Sr3Al3Ge2SbO14 (P321) by a search for surface states (r2SCAN) -> calculated semilocal surface band gap 3.16 eV
AlGaS4Zn (I-4, No. 82) by HSE06 hybrid DFT -> calculated band gap 4.08 eV
Bi2Se (P-3m1, No. 164), (10-14)-oriented surface by r2SCAN+rVV10 -> surface energy 0.38 J/m²
NaHgAsO4 (Cmcm), (010) surface by r2SCAN meta-GGA (remark: may be polar) -> surface energy 1.17 J/m²
MgN2Zr (I4_1/amd, No. 141) by HSE06 (on a learned potential's structures, which DFT didn't relax again where its forces were small, with any size correction from that potential's own relaxations, and in HSE06's lattice) -> migration barrier for interstitial Cu along the easiest path, by HSE06 0.838 eV
Au2Sn3 (P6_3/mmc, No. 194) by a learned potential, on slabs that it relaxed and DFT didn't -> mean surface energy of the equilibrium shape, from slabs that a learned potential relaxed and DFT didn't 0.791 J/m², share of the equilibrium shape on its main form of face, from slabs that a learned potential relaxed and DFT didn't 21 %, flatness of the equilibrium shape, from slabs that a learned potential relaxed and DFT didn't 1, elongation of the equilibrium shape, from slabs that a learned potential relaxed and DFT didn't 1.13, sphericity of the equilibrium shape, from slabs that a learned potential relaxed and DFT didn't 0.98
FeLu12O28Ta3 (C2, No. 5) by r2SCAN meta-GGA -> shear modulus 92 GPa, Young's modulus 231 GPa
GaPtZr4 (I422, No. 97), (211)-oriented surface by r2SCAN meta-GGA -> adsorption energy of whole H2S in r2SCAN -1.02 eV
Ag2CaGe2 (I4/mmm, No. 139) by r2SCAN meta-GGA -> net magnetic moment 0.00 μB per atom
In2Te3 (Imm2, No. 44) by the study of doping limits (r2SCAN+rVV10, against HSE06's band edges) -> n-type doping limit below the conduction-band bottom -0.06 eV, p-type doping limit above the valence-band top -0.24 eV
Fe2Co3Ge (P-3m1), (10-14) surface by RPBE -> adsorption energy of O by RPBE -0.403 eV
PdSnTb (Pnma, No. 62), (101)-oriented surface by r2SCAN meta-GGA (remark: on (101), with the saddle 0.72 eV below the gas) -> barrier to splitting gaseous H2S in r2SCAN 0.00 eV
BePb7Sn24Te32 (R3m, No. 160) by r2SCAN meta-GGA -> formation energy -0.31 eV per atom
Al16C21Ta8 (Cm, No. 8), no spin by r2SCAN meta-GGA -> formation energy -0.25 eV per atom
Ga2GeS (I-42d, No. 122) by a search for surface states (r2SCAN) -> calculated gap at the face 1.13 eV
BiBr4Li (C2/m, No. 12) by G0W0 with spin-orbit coupling -> calculated band gap 3.34 eV
F7Sb2 (P2_1/m, No. 11) by DD-RSH-CAM with spin-orbit coupling -> calculated band gap 7.69 eV
Cu2ZnSiTe3S (Cm) by r2SCAN meta-GGA -> density 5.46 g/cm³, energy above competing phases 48 meV/atom, cohesive energy 3.27 eV/atom
2H-CdI2 (P-3m1) by HSE06 hybrid DFT -> calculated least direct gap 3.64 eV [expt.: CdI2 (P63mc): smallest direct gap 3.8 eV (at an unstated temperature, by optical reflectivity, on a single crystal)]
BRbS2 (R-3c, No. 167) by r2SCAN meta-GGA -> net magnetic moment 0.00 μB per atom
Bi3Pb5 (I4/mcm, No. 140), (103)-oriented surface by r2SCAN+rVV10 -> surface energy 0.48 J/m²
Cs2(NO2)(NO3) (Ima2) by r2SCAN meta-GGA -> shear modulus 8 GPa, Young's modulus 22 GPa
SmPt4Al6 (P-6m2), interstitial Mg by r2SCAN meta-GGA (remark: 4f moments left out) -> change of the cell's net moment with one Mg atom added 0.00 μB
Ga5S21Y9 (P6_3, No. 173), (0001)-oriented surface by r2SCAN meta-GGA -> surface energy 0.67 J/m²
Ga2Se5 (C2/m, No. 12) by r2SCAN+rVV10 -> exfoliation energy 17.8 meV/Å²
Li2S4SiZn (Pmn2_1, No. 31) by r2SCAN meta-GGA -> bulk modulus 48 GPa
In5Sb3SnTe (P1, No. 1) by r2SCAN+rVV10 -> volume 35.2 Å³ per atom
Ca5O6Zn (C2/m, No. 12) by HSE06 hybrid DFT -> calculated band gap 5.15 eV
Ta4NiAl (P4/mcc), (221) surface, no spin by r2SCAN meta-GGA -> surface energy 2.77 J/m²
Fe4O16Rh3SiZn4 (P-1, No. 2) by HSE06 hybrid DFT -> density 6.05 g/cm³, energy above competing phases 41 meV/atom
Al4Sr (I4/mmm, No. 139) by r2SCAN meta-GGA -> net magnetic moment 0.00 μB per atom
Ag4Au4Ba3 (Immm, No. 71), (114)-oriented surface by r2SCAN meta-GGA (remark: on (114), next to Ag, Au and Ba) -> barrier to splitting adsorbed H2 in r2SCAN 0.48 eV, barrier to splitting gaseous H2 in r2SCAN 0.414 eV, energy of H2's fragments side by side in r2SCAN -0.06 eV, transition-state energy for splitting H2 in r2SCAN 0.41 eV